First-principles data

HfZr2SiO8 (space group P-4m2)
functional: GGA-PBE
V/N: 11.0 Å3/atom

Fe2Ga (space group Cmmm)
functional: revPBE
net spin moment: 0.00 μB/atom

wurtzite GaAs
functional: GW (G0W0 from PBE)
calculated direct gap Eg,dir: 0.920 eV
experiment: GaAs (zincblende, F-43m): band gap = 1.43 eV

Cs2OsBr6 (space group Fm-3m)
functional: MACE-MPA-0 (machine-learned potential)
E_f: -1.12 eV atom⁻¹

HfZrSi2O8 (space group Pm)
functional: WC
calculated Eg: 2.23 eV

CsPbI3 (space group P4/mbm)
functional: rSCAN
calculated direct gap Eg,dir: 1.837 eV

BaPbSn2O6 (space group P4/mmm)
functional: MACE-MPA-0 (machine-learned potential)
V/N: 14.3 Å3/atom

ordered Si0.5Ge0.5O2 (space group Pnc2)
functional: LAK
calculated Eg: 4.02 eV

BaZrO2F2 (space group R3m)
functional: GGA-PBEsol
calculated direct gap Eg,dir: 4.159 eV

SrPbTi2O6 (space group I4mm)
functional: r²SCAN
remark: doubtful: it includes the strain energy of another functional's geometry
E_f: -3.03 eV atom⁻¹

Ni6CSn2 (space group P-62m)
functional: GGA-PBE
bulk modulus B0: 155 GPa

MnFe2Ga (space group I4/mmm)
functional: SevenNet-l3i5 (machine-learned potential)
E_f: -0.10 eV atom⁻¹

Mn6RuPtC2 (space group P4/mmm)
functional: WC
remark: doubtful
mean density of states in a window of roughly ±0.2 eV centred on EF: 0.661 states/eV per atom
spin polarization P close to the Fermi level: 10.00 %
maximum atom-resolved spin moment: 2.611 μB

Rb2PdC2 (space group P-3m1), on the lattice of K2PdC2
functional: DFT-LDA
bulk modulus B0: 58 GPa

HfTa2NbO8 (space group Imm2)
functional: GGA-PBE
mean density of states in a window of roughly ±0.4 eV centred on EF: 0.375 states/eV per atom

monoclinic HfO2 (space group P2_1/c)
functional: GGA-PBE
V/N: 11.6 Å3/atom
experiment: volume = 11.53 Å³/atom (diffraction)

W2Nb3 (space group Fmmm)
functional: PET-OMAD-S (machine-learned potential)
V/N: 16.8 Å3/atom

GaBP2 (space group R3m), -4.5% biaxial strain in the (0001) plane
functional: HSEsol
calculated direct gap Eg,dir: 1.702 eV

layered perovskite Sr2RuO4, under biaxial strain of -0.8% in the (001) plane
functional: GGA-PBE
mean density of states in a window of roughly ±0.2 eV centred on EF: 0.463 states/eV per atom
spin polarization P close to the Fermi level: 10.05 %
maximum atom-resolved spin moment: 0.150 μB
energy relative to the unstrained structure: 1.691 meV atom⁻¹
mean in-plane stress σ∥ (positive = tensile): -2.577 GPa

FeCoNi (space group Imm2)
functional: MACE-MPA-0 (machine-learned potential)
V/N: 11.3 Å3/atom

CoNi2B3 (space group Amm2), +1% biaxial strain in the (001) plane
functional: GGA-PBE
mean density of states in a window of roughly ±0.4 eV centred on EF: 0.413 states/eV per atom
energy relative to the unstrained structure: 2.226 meV atom⁻¹
mean in-plane stress σ∥ (positive = tensile): 4.333 GPa

Ag2HgSn (space group F-43m)
functional: PET-OMAD-S (machine-learned potential)
remark: doubtful: the cell is unstable against strain in DFT
elastic stiffness constant C11: 56.47 GPa
elastic stiffness constant C12: 85.00 GPa
elastic stiffness constant C44: 6.73 GPa

MoGaAs (space group I4mm), -1.6% biaxial strain in the (110) plane
functional: PW91
mean density of states in a window of roughly ±0.2 eV centred on EF: 0.199 states/eV per atom
Fermi velocity averaged over the Fermi surface: 3.527 10⁵ m/s

SnMgSSe (space group Pmm2), in the PbMgSSe lattice
functional: r²SCAN
remark: doubtful
reciprocal of the direction-averaged inverse hole effective mass: 0.503 m₀

CsSnI3 (space group P4/mbm)
functional: GGA-PBE
electron effective mass m*: 0.13 m₀

Nb2Ti2CN3 (space group Cmmm), uniaxial [001] strain of -0.75%
functional: GGA-PBE
V/N: 10.4 Å3/atom

GaSBr, sheet, +1% biaxial strain in its plane
functional: PET-MAD-S 1.6 (machine-learned potential)
remark: without LO-TO splitting
highest Γ-point phonon frequency: 362 cm-1

GeS, 2D slab, in the GeSe lattice
functional: GGA-PBE
VBM depth below vacuum: 5.24 eV

Ti2TaNb2N5 (space group C2/m), under biaxial strain of +1% in the (010) plane
functional: vdW-DF2
mean density of states in a window of roughly ±0.2 eV centred on EF: 0.440 states/eV per atom

ordered W0.5Mo0.5S2 (space group P-6m2), uniaxial [1-100] strain of -2%
functional: PBE+D3(BJ)
low-frequency dielectric constant: 12.2

Bi2S3 (space group R-3m)
functional: PET-OMat-S+D3(BJ) (machine-learned potential)
min. optical phonon freq. at Γ (imag. as negative): 41.62 cm-1

Nb4CrGe3 (space group I4/mcm)
functional: GGA-PBE
net spin moment: 0.00 μB/atom